{"formula": "beta-trimagnesium diarsenide", "sg": "P-3m1, #164", "xc": "HSE06", "calculated Eg^dir [eV]": 1.73, "measured": "Mg3As2 (cubic, Ia-3): band gap = 2.6 eV"}
{"formula": "Ba3ZnO4", "sg": "Pnma", "xc": "HSE06", "calculated Eg^dir [eV]": 4.35}
{"formula": "ScAlSe3", "sg": "Ama2", "xc": "HSE06", "calculated Eg^dir [eV]": 2.39}
{"formula": "ErAgTe2", "sg": "P-421m, #113", "xc": "HSE06+D3", "remark": "4f levels left out", "calculated Eg^dir [eV]": 1.42, "calculated Eg^SOC [eV]": 1.26}
{"formula": "CaCrF6", "sg": "R-3", "xc": "HSE06", "calculated Eg^dir [eV]": 3.38, "volumetric mass density [g cm⁻³]": 2.62}
{"formula": "C6H5OF", "sg": "P21", "xc": "HSE06+D3", "calculated Eg^dir [eV]": 4.97, "volumetric mass density [g cm⁻³]": 1.48, "energy relative to competing phases [meV/atom]": 241}
{"formula": "copper(I) chromite (CuCrO2)", "sg": "P63/mmc, #194", "xc": "r2SCAN+U+rVV10", "calculated Eg^dir [eV]": 2.61, "measured": "CuCrO2 (R-3m): smallest direct gap = 3.24 eV (powder, 295 K, diffuse reflectance)"}
{"formula": "BeSiAsP", "sg": "I212121, #24", "xc": "HSE06", "calculated Eg^dir [eV]": 1.72, "calculated Eg^SOC [eV]": 1.46}
{"formula": "Ge3C6O6N2H14", "sg": "P21212", "xc": "HSE06+D3", "calculated Eg^dir [eV]": 5.55, "volumetric mass density [g cm⁻³]": 2.47, "energy relative to competing phases [meV/atom]": 58}
{"formula": "ZrNCl", "sg": "R-3m", "xc": "HSE06", "calculated Eg^dir [eV]": 3.18, "calculated Eg^SOC [eV]": 2.73, "measured": "smallest direct gap = 3.4 eV (at an unstated temperature, by optical absorption), band gap = 3.0 eV"}
{"formula": "Bi3InS6", "sg": "R3m", "xc": "HSE06", "calculated Eg^dir [eV]": 1.34, "calculated Eg^SOC [eV]": 0.71}
{"formula": "CaTiF5", "sg": "C2/c, #15", "xc": "r2SCAN+U+rVV10", "calculated Eg^dir [eV]": 2.06}
{"formula": "CsAl3(Se2O5)3(SeO3)2", "sg": "P-62c", "xc": "HSE06", "calculated Eg^dir [eV]": 5.04}
{"formula": "CsLiZn3O4", "sg": "Cm, #8", "xc": "HSE06", "calculated Eg^dir [eV]": 3.55}
{"formula": "Rb3AlO3", "sg": "C2/m, #12", "xc": "HSE06", "calculated Eg^dir [eV]": 4.29}
{"formula": "orthorhombic arsenic anhydride", "xc": "HSE06", "calculated Eg^dir [eV]": 3.75}
{"formula": "PbAl2O4", "sg": "Ama2", "xc": "HSE06", "calculated Eg^dir [eV]": 5.27}
{"formula": "GeAs4Se8", "sg": "F-43m, #216", "xc": "HSE06", "calculated Eg^dir [eV]": 1.49}
{"formula": "Mg3BN3", "sg": "P63/mmc", "xc": "HSE06", "calculated Eg^dir [eV]": 2.53}
{"formula": "ScIn3Se6", "sg": "R3, #146", "xc": "HSE06", "calculated Eg^dir [eV]": 1.35}
{"formula": "SrTi(BO3)2", "sg": "R-3", "xc": "HSE06", "calculated Eg^dir [eV]": 4.96}
{"formula": "MnRh2O4", "sg": "Fd-3m, #227", "xc": "HSE06", "calculated Eg^dir [eV]": 2.76, "calculated Eg^SOC [eV]": 2.74, "volumetric mass density [g cm⁻³]": 6.79, "energy relative to competing phases [meV/atom]": -62}
{"formula": "Cs3AuPb4", "sg": "Pmmn", "xc": "HSEsol", "calculated Eg^dir [eV]": 1.10, "calculated Eg^SOC [eV]": 0.85, "volumetric mass density [g cm⁻³]": 6.76, "energy relative to competing phases [meV/atom]": -31}
{"formula": "LiScSe2", "sg": "R-3m, #166", "xc": "HSE06", "calculated Eg^dir [eV]": 3.00, "calculated Eg^SOC [eV]": 1.85}